Calculated properties

At the DFT-r2SCAN level, Y3Cu4Ge4 (Immm) (-1.5% [001] uniaxial strain) shows a lattice constant a of 4.197 Å, a lattice constant b of 6.647 Å, a lattice constant c of 13.67 Å, a density of 7.067 g/cm³, a mean distance to the nearest neighbour of 2.601 Å and a shortest distance from Cu to its first shell of neighbours of 2.449 Å.

According to DFT-r2SCAN, Ta2Cr3C2N3 (P3m1) (-2.25% biaxial strain in the (0001) plane) has a lattice constant a of 2.761 Å, a lattice constant c of 13.71 Å, a density of 10.72 g/cm³, a mean distance to the nearest neighbour of 2.059 Å, a shortest distance from Ta to its first shell of neighbours of 2.196 Å and a longest distance from Ta to its first shell of neighbours of 2.236 Å.

At the DFT-r2SCAN level, PdPtCu2O4 (P2/m) (-1% [001] uniaxial strain) shows a lattice constant a of 5.080 Å, a lattice constant b of 2.929 Å, a lattice constant c of 6.158 Å, a density of 9.238 g/cm³, a mean distance to the nearest neighbour of 1.949 Å and a shortest distance from Pt to its first shell of neighbours of 1.918 Å.

At the DFT-r2SCAN level, YScCu2O4 (P-3m1) (-2.4% biaxial strain in the (0001) plane) shows a lattice constant a of 3.302 Å, a lattice constant c of 11.55 Å, a density of 4.945 g/cm³, a mean distance to the nearest neighbour of 1.914 Å, a shortest distance from Y to its first shell of neighbours of 2.222 Å and a longest distance from Y to its first shell of neighbours of 2.222 Å.

At the DFT-r2SCAN level, SnGe2STe2 (P-3m1) (external pressure of 1 GPa) shows a lattice constant a of 4.152 Å, a lattice constant c of 10.19 Å, a density of 6.014 g/cm³, a mean distance to the nearest neighbour of 2.887 Å, a shortest distance from Sn to its first shell of neighbours of 3.119 Å and a longest distance from Sn to its first shell of neighbours of 3.119 Å.

According to HSE06+D3, monoclinic benzene (C6H6) (P21/c) (-3% (001) biaxial strain) has a lattice constant a of 5.464 Å, a lattice constant b of 5.396 Å, a lattice constant c of 8.077 Å, a density of 1.162 g/cm³, a mean distance to the nearest neighbour of 1.083 Å and a shortest distance from C to its first shell of neighbours of 1.083 Å.

At the DFT-r2SCAN level, PtSbS (P213) shows a lattice constant a of 6.243 Å, a density of 9.526 g/cm³, a mean distance to the nearest neighbour of 2.544 Å, a shortest distance from Sb to its first shell of neighbours of 2.528 Å and a longest distance from Sb to its first shell of neighbours of 2.638 Å. Measurements on it find a = 6.174 Å (ullmannite-type cubic, 300 K, powder X-ray diffraction).

At the DFT-r2SCAN level, Sn2GeSeTe2 (P3m1) shows a lattice constant a of 4.298 Å, a lattice constant c of 22.25 Å, a density of 6.011 g/cm³, a mean distance to the nearest neighbour of 2.908 Å, a shortest distance from Ge to its first shell of neighbours of 2.865 Å and a longest distance from Ge to its first shell of neighbours of 3.235 Å.

At the DFT-r2SCAN level, Pt3Te2 (R32) shows a lattice constant a of 6.755 Å, a lattice constant c of 8.078 Å, a density of 13.12 g/cm³ and a mean distance to the nearest neighbour of 2.657 Å.

According to DFT-r2SCAN, Cs3SeO4F (I4/mcm) has a lattice constant a of 8.118 Å, a lattice constant c of 12.28 Å, a density of 4.601 g/cm³ and a mean distance to the nearest neighbour of 2.246 Å.

At the r2SCAN+D3(BJ) level, fcc argon (external pressure of 4 GPa) (remark: doubtful) shows a lattice constant a of 4.700 Å, a mean distance to the nearest neighbour of 3.323 Å, a shortest distance from Ar to its first shell of neighbours of 3.323 Å, a longest distance from Ar to its first shell of neighbours of 3.323 Å and a change in volume of -30.09 %. In the lab, Ar (fcc, Fm-3m) at ambient pressure shows a = 5.47 Å (higher-temperature entry of two).

At the DFT-r2SCAN level, Mg4Sn3 (Immm) (remark: doubtful: the k-mesh, or the interpolation on it, may be too coarse) shows a lattice constant a of 3.271 Å, a lattice constant b of 4.333 Å, a lattice constant c of 22.99 Å, a shortest distance from Mg to its first shell of neighbours of 3.079 Å and a longest distance from Mg to its first shell of neighbours of 3.340 Å.

According to DFT-r2SCAN, Co3PtCu (R3m) (at 5 GPa) has a lattice constant a of 2.578 Å, a lattice constant c of 31.04 Å, a density of 12.14 g/cm³, a mean distance to the nearest neighbour of 2.480 Å, a shortest distance from Cu to its first shell of neighbours of 2.514 Å and a longest distance from Cu to its first shell of neighbours of 2.578 Å.

According to DFT-r2SCAN, NiAg8In5 (Amm2) has a lattice constant a of 4.603 Å, a lattice constant b of 3.111 Å, a lattice constant c of 36.34 Å, a density of 9.547 g/cm³, a mean distance to the nearest neighbour of 2.856 Å and a shortest distance from Ni to its first shell of neighbours of 2.843 Å.

According to DFT-r2SCAN, LiLa2O3H (Immm) has a lattice constant a of 3.565 Å, a lattice constant b of 3.769 Å, a lattice constant c of 12.88 Å, a density of 6.402 g/cm³ and a mean distance to the nearest neighbour of 2.117 Å. When it is measured, a = 3.572, b = 3.764, c = 12.979 Å (on the paper's own axes) and the density is 6.4 g/cm³ (orthorhombic, approximate value).

At the r2SCAN+D3(BJ) level, orpiment (diarsenic trisulfide) (P21/c) shows a lattice constant a of 4.281 Å, a lattice constant b of 9.608 Å, a lattice constant c of 12.17 Å, a density of 3.475 g/cm³, a mean distance to the nearest neighbour of 2.265 Å and a β of the conventional cell of 110.1 °. Measurements on As2S3 (P21/c) find a = 4.22, b = 9.57, c = 11.46 Å (monoclinic layered orpiment, powder XRD, on the paper's own axes) and a density of 3.49 g/cm³ (orpiment, from X-ray cell).